Computed values

Hf (hafnium metal) [Ibam] by PBEsol -> mean density of states in a window of roughly ±0.2 eV centred on EF 0.922 states/eV per atom, total energy relative to the hexagonal close-packed (A3) phase 41.23 meV/atom
TiTaNi2Al4 [Pmm2] by PBEsol -> cell parameter a 2.888 angstrom, b 4.358 angstrom, unit-cell parameter c 9.057 angstrom, D_calc 6.616 g/cm^3, nearest-neighbor distance averaged over all atoms 2.545 angstrom, minimum distance from Al to its nearest neighbors 2.437 angstrom
CdZnAl₄O₈ [F4̄3m] by PBEsol -> lowest zone-center optical phonon frequency (negative if imaginary) 155.5 cm^-1, ⟨ε∞⟩ 3.600, long-wavelength refractive index n∞ averaged over polarisation directions 1.897, linear birefringence (e-ray index minus o-ray index) 0.000
TaC [F-43m] by PBE (remark: doubtful: it includes the strain energy of another functional's geometry) -> energy difference ΔE vs. the rock salt (B1) structure 523.2 meV/atom
cubic strontium titanium oxide, at p = 10 GPa by LDA -> electron band mass 0.50 m₀; vs experimental value: SrTiO3 (Pm-3m): electron mass = 1.5 mₑ (a cyclotron mass, at a low temperature, by quantum oscillations, on electron-doped single crystals)
Sn₂SeH₂ [C2/m] by r2SCAN (remark: doubtful: it includes the strain energy of another functional's geometry) -> ΔHf 0.05 eV/atom
CuCdZn₂O₄ [Amm2] by PET-OMat-S (machine-learned potential) -> compression modulus 100 GPa
CuRuCoNi [F4̄3m] by PBE -> mean density of states in a window of roughly ±0.2 eV centred on EF 1.170 states/eV per atom, mean Fermi velocity ⟨vF⟩ 1.525 10⁵ m/s, spin polarization near EF -41.43 %, maximum local spin moment 2.006 μB
NbWCN [Pmm2], biaxially strained by -4.5% in the (010) plane by PET-OMat-S (machine-learned potential) -> strain energy per atom 117.1 meV/atom, mean in-plane stress σ∥ (positive = tensile) -39.83 GPa
Nb3VCN3 [Pmm2], +1% uniaxial strain along [010] by PET-OMAD-S (machine-learned potential) -> V/N 10.3 A^3/atom
NbWO4 [P-6m2], +1% biaxial strain in the (0001) plane by PBE+D3(BJ) -> (0001) out-of-plane strain -0.436 %
Bi2S3, sheet, +6% uniaxial strain along a shortest lattice vector by PBE -> calculated direct band gap 1.261 eV
zinc-blende gallium(III) nitride [F4̄3m] by HSE06 -> calculated E_gap 2.77 eV; vs experimental value: band gap = 3.3 eV (zincblende, 0 K, direct)
PtCu [P4mm], -4.5% uniaxial strain along [100], other dimensions held by MEAM (force field) -> strain energy per atom 29.00 meV/atom, uniaxial stress σ (positive in tension) -16.77 GPa
ZnGeN2 [R-3m] by PET-OMAD-S (machine-learned potential) -> ΔHf 0.05 eV/atom
TiPtS3Se, sheet by LDA -> ΔHf -0.85 eV/atom
TaSi₂ (tantalum disilicide) [I4/mmm] by WC -> calculated E_gap 0.00 eV; vs experimental value: TaSi2 (P6222): band gap = 0 eV (a metal, no gap)
Na2ZnVO4 [P-6m2] by r2SCAN -> calculated E_gap 0.00 eV
NbTaCSi [R3m] by PBE -> ΔHf -0.42 eV/atom
PtTe₂ (platinum ditelluride), 2D form, ε = +2.25% along the shortest lattice translation, zero transverse strain by PBEsol -> mh* (harmonic average over directions) 0.465 m₀, strain energy per atom 4.793 meV/atom, uniaxial stress (tension positive) 1.514 N/m
MnGe3S2Se2 [Imm2], +3% biaxial strain in the (001) plane, other dimensions held by PBE -> nearest-neighbor distance averaged over all atoms 2.608 angstrom, minimum distance from Mn to its nearest neighbors 2.506 angstrom, maximum distance from Mn to its first-shell neighbors 2.852 angstrom
Sb₂Se₂Te, 2D form, -0.8% in-plane biaxial strain by LDA (remark: doubtful) -> valence band maximum below the vacuum level 5.55 eV
rock-salt sodium fluoride by PET-MAD-S 1.6 (machine-learned potential) -> aggregate compressional wave velocity VP 5.875 km s⁻¹, transverse sound velocity vt of the polycrystalline aggregate 3.449 km s⁻¹, ΘD (elastic) 495.1 K; vs experimental value: longitudinal speed of sound = 5.666 km/s (isotropic speed), transverse speed of sound = 3.34 km/s (rock salt, polycrystal), Debye temperature = 492 K (cubic, single crystal)
GeSi₂N₄ [P2₁/m], (010)-plane biaxial strain: +1%, cell clamped out of plane by PBEsol -> nearest-neighbor distance averaged over all atoms 1.760 angstrom, minimum distance from Si to its nearest neighbors 1.745 angstrom, maximum distance from Si to its first-shell neighbors 1.761 angstrom